Computed values

| crystal | space group | case | measured | method | remark | result |
|---|---|---|---|---|---|---|
| Cr<sub>6</sub>AlP | Pm-3 | neutral point defect V<sub>P</sub>, 32-atom cell | - | BEEF-vdW | - | density of states within about 0.4 eV of the Fermi level 0.735 states/eV per atom |
| Ca<sub>8</sub>Bi<sub>5</sub>S | I-4 | point defect Pb<sub>Bi</sub> (site 1 of 2), 1 in 10 | - | optB88-vdW | - | density of states within about 0.4 eV of the Fermi level 0.372 states/eV per atom |
| MgV2O4 | I41/amd | - | ordered moment 0.7 μB (for V, neutron diffraction) | r2SCAN+rVV10 | not the ground state | density of states within about 0.4 eV of the Fermi level 0.510 states/eV per atom; spin polarisation near the Fermi level 99.38 %; largest spin moment on one atom 1.641 μB |
| Ag6InAl | R-3 | neutral In vacancy, 32-atom cell | - | DFT-HSE06 | - | density of states within about 0.4 eV of the Fermi level 0.263 states/eV per atom |
| ordered Hf<sub>0.75</sub>Ti<sub>0.25</sub>Se<sub>1.5</sub>Te<sub>0.5</sub> | P2/m | - | - | r2SCAN+D3(BJ) | - | density of states within about 0.4 eV of the Fermi level 0.264 states/eV per atom |
| NbCr | Pm-3m | neutral Nb vacancy, 32-atom cell | - | DFT-PBEsol | - | density of states within about 0.4 eV of the Fermi level 1.149 states/eV per atom |
| MgTiAuAg | F-43m | Li substituting for Ag, 1 in 8 | - | HSE12 | - | density of states within about 0.4 eV of the Fermi level 0.405 states/eV per atom |
| rhombohedral Sb | R-3m | Co substituting for Sb, 1 in 32 | - | DFT-HSE06 | - | density of states within about 0.4 eV of the Fermi level 0.246 states/eV per atom |
| NbS | P-3m1 | - | - | WC | - | density of states within about 0.4 eV of the Fermi level 0.634 states/eV per atom |
| Y4O3 | Fmmm | - | - | DFT-r2SCAN | - | density of states within about 0.4 eV of the Fermi level 0.563 states/eV per atom |
| TiMo | Pmmn | neutral point defect V<sub>Ti</sub> (next to 8 Mo and 6 Ti), 32-atom cell | - | DFT-r2SCAN | - | density of states within about 0.4 eV of the Fermi level 1.023 states/eV per atom |
| CaIrGa<sub>3</sub> | I4mm | - | - | OFR2 | - | density of states within about 0.4 eV of the Fermi level 0.455 states/eV per atom |